{"compound": "orthorhombic CdSiAs2", "space_group": "Fdd2", "method": "PET-OMat-S (machine-learned potential)", "volume per atom [A^3/atom]": 24.8}
{"compound": "Ru3PtGa4", "space_group": "R-3m", "method": "SevenNet-l3i5 (machine-learned potential)", "volume per atom [A^3/atom]": 14.2}
{"compound": "Sc2Ni3", "space_group": "Cmce", "method": "OFR2", "volume per atom [A^3/atom]": 14.8}
{"compound": "orthorhombic Mg2ZnAs2", "space_group": "Ibam", "system": "+1.5% uniaxial strain along [001]", "method": "PET-OMAD-S (machine-learned potential)", "volume per atom [A^3/atom]": 19.5}
{"compound": "M-Nb2O5", "system": "-2% uniaxial strain along [110]", "method": "CHGNet 0.3.0 (machine-learned potential)", "volume per atom [A^3/atom]": 14.7, "expt.": "unstrained Nb2O5 (I4/mmm): volume 14.29 Å³/atom (diffraction)"}
{"compound": "orthorhombic UWB4", "space_group": "Cmmm", "method": "PBEsol", "volume per atom [A^3/atom]": 10.2}
{"compound": "tetragonal AlB4N5", "space_group": "I-4m2", "system": "-1% biaxial strain in the (100) plane", "method": "GFN1-xTB (tight binding)", "volume per atom [A^3/atom]": 6.8}
{"compound": "trigonal KTlZn2As2", "space_group": "P-3m1", "method": "SevenNet-l3i5 (machine-learned potential)", "volume per atom [A^3/atom]": 26.2}
{"compound": "BaPb6", "space_group": "Cmcm", "method": "r2SCAN", "volume per atom [A^3/atom]": 37.3}
{"compound": "C20H16Br2", "space_group": "P-1", "system": "at 6 GPa", "method": "r2SCAN+D3(BJ)", "volume per atom [A^3/atom]": 8.1, "expt.": "C20H16Br2 (P-1) at ambient pressure: volume 10.60 Å³/atom (133 K, diffraction)"}
{"compound": "tetragonal NbMoW2Ru4Co8", "space_group": "I4mm", "system": "at 5 GPa", "method": "PBEsol", "volume per atom [A^3/atom]": 12.0}
{"compound": "trigonal BaPb2Te3", "space_group": "P-3m1", "method": "PBEsol", "volume per atom [A^3/atom]": 36.1}